First-principles data

- Ba24AuIn16P31 (P1): DFT (r2SCAN) volume per atom 30.5 Å³/atom
- Fe5Rh4Al (Amm2): DFT (r2SCAN) volume per atom 13.0 Å³/atom
- Ir8As8Te3Se5 (R3): r2SCAN+rVV10 volume per atom 18.4 Å³/atom
- Cs3VSe4 (Pnma): r2SCAN+rVV10 volume per atom 37.1 Å³/atom
- YIrS3 (Cmcm): DFT (r2SCAN) volume per atom 18.0 Å³/atom
- LaPtAu (Pmma): DFT (r2SCAN) volume per atom 22.8 Å³/atom
- fluorite-type PtGa2 (Fm-3m): DFT (r2SCAN) volume per atom 17.4 Å³/atom [experimental value: volume 17.21 Å³/atom (diffraction)]
- Cu2Si2S5 (Cmc21): r2SCAN+rVV10 volume per atom 18.7 Å³/atom
- Mg7Zn2As2Te6 (P-4m2): r2SCAN+rVV10 volume per atom 29.3 Å³/atom
- Mg2Ni3Ga (R-3m): DFT (r2SCAN) volume per atom 13.5 Å³/atom
- CsSi21As3 (Pm): DFT (r2SCAN) volume per atom 23.3 Å³/atom
- V3CrC4 (Pm-3m): DFT (r2SCAN) volume per atom 8.9 Å³/atom
- Sr5Ga2Ge (I4/mcm): DFT (r2SCAN) volume per atom 34.1 Å³/atom
- Cu4TiTe4 (P-43m): DFT (r2SCAN) volume per atom 23.8 Å³/atom
- AgSbTeO6 (P-31c): DFT (r2SCAN) volume per atom 13.8 Å³/atom
- ZnIn2SnAs4 (I-42m): hybrid DFT (HSE06) volume per atom 27.0 Å³/atom